Sc5C [R-3m] by r2SCAN => average volume per atom 21.7 Å^3/atom
NbNiAs2 [Pnma] by r²SCAN, for the best-conducting or the mean polarisation (remark: above a zero of ε1 at 0.42 eV that is too damped to count) => energy of the lowest-lying plasmon mode for the most conducting or the mean polarization 20.98 eV
ZnAl2GeN4 [I-42m] by r2SCAN => r2SCAN-BTE κ_l ∥ a at 300 K 81.78 W/(m·K), lattice thermal conductivity along the b axis at 300 K (BTE, r2SCAN) 81.78 W/(m·K), κ_ph ∥ c (300 K, BTE, r2SCAN) 73.56 W/(m·K), r2SCAN BTE mean free path Λ_50 at 50% thermal conductivity accumulation at 300 K 333.9 nm, isotopically pure average lattice thermal conductivity at 300 K (r2SCAN, BTE) 86.57 W/(m·K), four-phonon scattering fraction for heat-carrying modes at 300 K from the Boltzmann transport equation with r2SCAN 3.0 %
Sr4FeIrO8 [Cmmm] by r2SCAN => attenuation length at a wavelength of 30.4 nm from time-dependent DFT 15.2 nm, attenuation length at a wavelength of 58.4 nm from time-dependent DFT 8.9 nm, R(30.4 nm) from TDDFT 1.88 %, R(58.4 nm) from TDDFT 6.1 %
MnSn2O6 [Pbcn] by r²SCAN+U => average volume per atom 10.9 Å^3/atom
NiPdSn2 [Pmc2_1] by isotropic Eliashberg theory in r²SCAN => r2SCAN-based critical temperature within the isotropic Migdal–Eliashberg formalism 0.0 K
YAu2Zn3 [P6/mmm], (10-11) surface plane by r2SCAN => surface energy per unit area 1.32 J m-2
ZnSc2O4 spinel by r²SCAN+rVV10 => net magnetic moment μ 0.00 μB per atom
La2Mn2Si2N [C2/m], (0 0 1) surface plane by r2SCAN => surface energy per unit area 0.94 J m-2
Sc4GeTe3 [R-3m], spin-orbit: if heavy by Ziman's formula (on r²SCAN's electron-phonon coupling, with PBEsol's spin-orbit correction) => temperature coefficient of the phonon-limited resistivity at 300 K (r2SCAN, with any spin-orbit correction) 0.353 % per K
TmCuMo2O8 [I-4] by r2SCAN (remark: 4f moments left out) => net magnetic moment μ 0.00 μB per atom
PaPdGa5 [P4/mmm] by r2SCAN => net magnetic moment μ 0.00 μB per atom
Sr3Al2As4 [C2/c] by r²SCANh (remark: without LO-TO splitting) => ω_max(Γ) 351 cm⁻¹
GeSeS [P21/c] by r²SCANh => calculated minimum direct energy gap 3.07 eV, calculated band gap including spin-orbit coupling 2.85 eV, calculated density 3.70 g cm⁻³, formation energy with respect to competing phases 10 meV per atom; vs measured: GeSeS (α): density 4 g/cm³
ThOTe [P4/nmm] by strained cells' stresses (r²SCAN+rVV10) => longitudinal elastic stiffness given to AMSET 158 GPa
Ho2Pt [Pnma] by r2SCAN => calculated density 11.97 g cm⁻³, formation energy with respect to competing phases -27 meV per atom, density of states at the Fermi energy 0.86 per eV per atom
CrSeCl [Pmmn] by r²SCAN+rVV10 => ΔE_f -1.16 eV per atom
Hf3Zn3C [Fd-3m] by r2SCAN => bulk modulus B 145 GPa
ZrIn [P4/mmm], wavelength: 930, thickness: 10 by r2SCAN => b* (yellowness/blueness) 0.0, C* 4, solar absorptance of a flat surface 48 %, visible light transmittance of a film 10 nm thick 30 %, hyperbolic bandwidth 0.00 eV, polarised reflectance contrast ΔR at 930 nm 7 points
Li2AuZn [F-43m] by r2SCAN => shear modulus of elasticity 22 GPa, Young's modulus 59 GPa
α-SrAl2O4 by r2SCAN (remark: without LO-TO splitting) => ω_max(Γ) 898 cm⁻¹
Y3Au4Ga7 [C2/m] by r2SCAN => calculated density 9.61 g cm⁻³, formation energy with respect to competing phases 2 meV per atom, cohesive energy per atom 3.96 eV per atom, density of states at the Fermi energy 0.28 per eV per atom
BaSi2B2O8 [Pnma], (100) surface by r2SCAN => surface energy per unit area 0.63 J m-2
Y2BC2 [I4/mmm] by r2SCAN => bulk modulus B 122 GPa
Sc4GeS2 [R-3m] by r²SCAN+rVV10 => ΔE_f -1.43 eV per atom
In3AsS3 [Cm] by G0W0@r²SCAN (with r²SCAN's spin-orbit coupling added) => smallest direct bandgap in single-shot GW (G₀W₀) with spin–orbit effects 1.57 eV, calculated offset of the smallest direct gap above the band gap in G0W0 with SOC 0.06 eV
Rb2Sb4S7 [P-1] by HSE06 with spin-orbit coupling => calculated E_g 2.71 eV
Zr2Ga3 [Fdd2] by r²SCAN+rVV10 => average volume per atom 17.8 Å^3/atom; vs measured: volume 17.85 Å³/atom (diffraction)
FePd2Pt5 [I4/mmm] by r2SCAN => bulk modulus B 232 GPa
Sr9Pb3O2 [P-3m1] by r2SCAN => average volume per atom 31.0 Å^3/atom
ScSbTe3 [R3m] by r²SCAN+rVV10 => shear modulus of elasticity 21 GPa, Young's modulus 53 GPa
Mg2AlSbN4 [Pmn2_1] by Boltzmann equation in the hybrid HSE06 => off-diagonal share of the lattice thermal conductivity at 300 K in an HSE06 BTE calculation 0.32 %, ratio of largest to smallest principal lattice thermal conductivity at 300 K from the phonon Boltzmann equation at the HSE06 level 1.37, HSE06-BTE phonon thermal conductivity at 300 K, minimised over all directions 46.20 W/(m·K), HSE06 average phonon linewidth-to-frequency ratio at 300 K 0.4 %, HSE06 lattice thermal conductivity κ_lat at 300 K, averaged over x, y and z 56.52 W/(m·K)